hexagonal LaSi2 (space group P6/mmm, hexagonal) was studied in r2SCAN+rVV10, where its volume equals 22 Å³ per atom. Within DFT-r2SCAN, rhombohedral InO6Sc3 (space group R3, rhombohedral) is found to have a volume of 12 Å³ per atom. Within r2SCAN+rVV10, rhombohedral Au3Pb7Pt7Sc3Sn3ThZr6 (space group R3m, rhombohedral) is found to have a volume of 23 Å³ per atom. InAlP2 (space group I-42d) was studied in r2SCAN+rVV10, where its volume equals 23 Å³ per atom. Within DFT-r2SCAN, VW4As (space group I4/mmm) is found to have a volume of 17 Å³ per atom. orthorhombic C6LaSi (space group Pmmn, orthorhombic) was studied in r2SCAN+D4, where its volume equals 12 Å³ per atom. Within r2SCANh, triclinic O21PbTa3Y8 (space group P1, triclinic) is found to have a volume of 13 Å³ per atom. Within DFT-r2SCAN, orthorhombic HgO5Ti2 (space group Cmcm, orthorhombic) is found to have a volume of 13 Å³ per atom. Within DFT-r2SCAN, Ni12Cu5Zn5InTe2 (space group P4/mmm) is found to have a volume of 13 Å³ per atom. orthorhombic O5V3 (space group Cmcm, orthorhombic) was studied in r2SCAN+rVV10, where its volume equals 11 Å³ per atom. Measurements on O5V3 (C2/c) find a volume of 10.17 Å³/atom (diffraction). Within DFT-PBEsol, Ra2TeO5 (space group Pnma) is found to have a volume of 16 Å³ per atom. Within DFT-HSE06, tetragonal AsGaO4 (space group I-4, tetragonal) is found to have a volume of 17 Å³ per atom. As measured, AsGaO4 (P3121) has a volume of 13.61 Å³/atom (173 K, diffraction). triclinic Ca7GeMn8Nb8O48Y8 (space group P1, triclinic) was studied in DFT-r2SCAN, where its volume equals 12 Å³ per atom. Within DFT-PBEsol, B1 OSr is found to have a volume of 17 Å³ per atom. In experiments on OSr (Fm-3m), the volume is 17.18 Å³/atom (diffraction). Within DFT-r2SCAN, orthorhombic Au6Ta8W7 (space group Fmmm, orthorhombic) is found to have a volume of 17 Å³ per atom. monoclinic Ga2N4SnZn (space group Pc, monoclinic) was studied in DFT-r2SCAN, where its volume equals 12 Å³ per atom. trigonal KO3RbSe (space group P-3m1, trigonal) was studied in DFT-r2SCAN, where its volume equals 20 Å³ per atom. cubic Cu4MnSn (space group F-43m, cubic) was studied in DFT-r2SCAN, where its volume equals 14 Å³ per atom. Within DFT-r2SCAN, Nb3Rh4Sb4 (space group P-43m) is found to have a volume of 21 Å³ per atom. Within DFT-r2SCAN, orthorhombic Mn2TcV3 (space group Cmmm, orthorhombic) is found to have a volume of 13 Å³ per atom. Within DFT-r2SCAN, K2Pd3SnSe6 (space group R-3m) is found to have a volume of 26 Å³ per atom. Within DFT-r2SCAN, K8Sr8BiV7O32 (space group P1) is found to have a volume of 16 Å³ per atom. trigonal O6PbTa2 (space group P-31m, trigonal) was studied in DFT-r2SCAN, where its volume equals 15 Å³ per atom. HfTiBC (space group Cmcm) was studied in DFT-r2SCAN, where its volume equals 12 Å³ per atom. Zn4SnP2S3 (space group I-4m2) was studied in HSEsol, where its volume equals 20 Å³ per atom. rhombohedral Nb3O14RhTl4 (space group R-3m, rhombohedral) was studied in DFT-r2SCAN, where its volume equals 13 Å³ per atom. Within r2SCAN+rVV10, HgSn4Se4 (space group C2/m) is found to have a volume of 29 Å³ per atom. Within DFT-r2SCAN, tetragonal Al19Sc4Ti3Zr2 (space group P4/mmm, tetragonal) is found to have a volume of 17 Å³ per atom. triclinic LiMo6Na3Se8 (space group P1, triclinic) was studied in DFT-r2SCAN, where its volume equals 20 Å³ per atom. Within DFT-r2SCAN, trigonal Hf2N9ScTi6 (space group P-31m, trigonal) is found to have a volume of 10 Å³ per atom. Within r2SCAN+rVV10, rhombohedral RbS4Y3 (space group R-3m, rhombohedral) is found to have a volume of 24 Å³ per atom. Within DFT-r2SCAN, tetragonal MoSiTa2 (space group P4_2/n, tetragonal) is found to have a volume of 16 Å³ per atom.